DFT results

InAlSb2 in Cm, (010) surface, 8.6 Å film
functional: PBE
electron work function: 4.26 eV

InAlS$_3$ in R$\bar{3}$, Ga incorporated on the Al sublattice (Ga$_{Al}$), 1 in 6
functional: PBEsol
remark: doubtful
calculated largest E$_g$ near the Fermi energy: 0.910 eV

ordered HfS$_{1.25}$Se$_{0.75}$ in Cm, sheet, 2 layers
functional: r2SCAN+D3(BJ)
avg. NN distance r$_{NN}$: 2.560 Å
z$_{max}$ − z$_{min}$ of the atomic positions: 9.350 Å
average spacing between neighboring layers: 6.073 Å

BiSb$_3$SeTe$_5$ in Cm, neutral Bi-on-Sb antisite (Bi$_{Sb}$) (site 3 of 3), 30-atom cell
functional: r2SCAN+D4
calculated occupied-unoccupied gap: 0.120 eV

FeB-type TiSi in Pnma
functional: PBE
lattice parameter a: 6.534 Å
b lattice parameter: 3.648 Å
length of lattice vector c: 5.008 Å
volumetric mass density: 4.226 g/cm3
avg. NN distance r$_{NN}$: 2.488 Å
shortest interatomic distance: 2.408 Å
measured: a = 6.55, b = 3.64, c = 4.99 Å (published cell of synthetic TiSi, on the paper's own axes), density 4.32 g/cm³ (orthorhombic, theoretical density)

TiTa$_3$NbC$_5$ in R3m, Pb incorporated on the Ta sublattice (Pb$_{Ta}$) (site 3 of 3), 11.1% Pb
functional: PW91
average DOS within approximately ±0.4 eV of the Fermi level: 0.316 states/eV per atom

GaAlP2 in P3m1, (11-20) surface, 5.7 Å film
functional: PBE+D3(BJ)
electron affinity: 4.54 eV

LaYAl$_2$O$_6$ in R32, Ba incorporated on the Y sublattice (Ba$_{Y}$), 1 in 4
functional: PET-OMat-S (machine-learned potential)
energy of substitution: 3.31 eV